Calculated properties

Formula & Space group & System & Method & Cell volume per atom [Å³ per atom] & measured \\
\hline
LiCuZnHfS4 & P222 & +1% uniaxial strain along [010] & DFT (r2SCAN) & 20.4 & - \\
monoclinic Sn$_2$Cr$_3$Se$_8$ (tin chromium selenide) & C2/m & - & MACE-MPA-0 (machine-learned potential) & 24.2 & - \\
monoclinic AgCdInMgS$_4$ & Cm & - & DFT (PBEsol) & 23.7 & - \\
orthorhombic BrCF$_3$ & Cmc2$_1$ & - & optB88-vdW & 16.1 & BrCF3 (P21/c): volume = 17.63 Å³/atom (2 K, diffraction) \\
trigonal AlBN$_2$ & P3m1 & - & WC & 8.2 & - \\
tetragonal Br$_2$O$_6$Sb$_4$Sr & I4/mmm & under biaxial strain of -0.75% in the (001) plane & rVV10 & 18.5 & - \\
cristobalite-type GeO$_2$ & P4$_1$2$_1$2 & - & DFT (PBEsol) & 14.9 & GeO2 (P42/mnm): volume = 9.22 Å³/atom (diffraction) \\
Ni3P & I-4 & +2.4% uniaxial strain along [001] & MACE-MPA-0 (machine-learned potential) & 11.0 & unstrained Ni3P (I-4): volume = 10.98 Å³/atom (diffraction) \\